DFT results

tetragonal SrCu2As2 in I4/mmm
functional: DFT-PBEsol
lattice constant a: 4.142 Å
cell length c: 10.78 Å
crystal density: 6.546 g/cm^3
average nearest-neighbor distance ⟨d_NN⟩: 2.608 Å
min. internuclear distance: 2.450 Å
measured: a = 4.272, c = 10.2 Å (ThCr2Si2-type tetragonal, 300 K, powder XRD)

AlSc4N5 in I4/m
functional: vdW-DF-C09
remark: doubtful: it includes the strain energy of another functional's geometry
formation enthalpy: -2.2 eV per atom

ZrGe2 in Cmcm, (001) surface, 5.7 Å film
functional: DFT-PBEsol
average nearest-neighbor distance ⟨d_NN⟩: 2.633 Å
film thickness measured between the outermost atomic centers: 3.920 Å
min. internuclear distance: 2.506 Å

CoCuSn2 in P-3m1, (10-10) surface, 13.8 Å film
functional: DFT-r2SCAN
surface energy σ: 1.2 J m⁻²

delta-gallium selenide, freestanding sheet, 1 ML
functional: HSE06@PBE
calculated lowest direct band-gap energy E_dir: 2.938 eV
measured: GaSe (P63mc): band gap 3.0 eV (film, 2 layers, 77 K, scanning tunnelling spectroscopy)

hexagonal TaGeC2 in P6_3mc, (10-10) slab, 14.1 Å thick film
functional: r2SCAN+rVV10
electron work function: 4.8 eV

Fe3Pd in Cmmm, (010) surface, 8.4 Å film
functional: MEAM (force field)
surface energy σ: 1.6 J m⁻²

rocksalt strontium oxide in Fm-3m, (110) slab, 9.0 Å thick film
functional: HSE06@PBE
VBM depth below vacuum: 4.3 eV

MgCdSSe in R3m, (11-20) surface, 6.2 Å film
functional: DFT-HSE06
VBM depth below vacuum: 6.6 eV

PdZn, (101) surface slab, film thickness ~9 Å
functional: RPBE
electronic density of states near the Fermi level (within about 0.2 eV): 0.327 states/eV per atom

trigonal AlBN2 in P3m1, (11-20) slab, 7.1 Å thick film
functional: DFT (LDA)
calculated lowest direct band-gap energy E_dir: 2.616 eV

triclinic Ge6S2SeTe3 in P1, neutral S vacancy (site 1 of 2), 24-atom supercell, elemental reference states
functional: DFT-PBE
remark: doubtful: it includes the strain energy of another functional's geometry
formation energy: 2.0 eV

cubic lanthana in Ia-3, Sc atom occupying a La lattice site (site 2 of 2), sublattice concentration 1/16
functional: DFT-r2SCAN
lattice constant a: 11.27 Å
average nearest-neighbor distance at the 6-coordinate dopant site: 2.212 Å
ΔV_atom/V_atom: -2.432 %

rhombohedral AlNbN2 in R-3m, neutral Nb vacancy, 28-atom supercell, elemental reference states
functional: SevenNet-l3i5 (machine-learned potential)
formation energy: 0.8 eV

rhombohedral HfZr2Se6 in R-3, freestanding sheet, 3 monolayers
functional: r2SCAN+D3(BJ)
conduction-band effective mass: 0.41 m₀

trigonal Na2PdC2 in P-3m1
functional: DFT-r2SCAN
mean atomic volume: 18 Å³/atom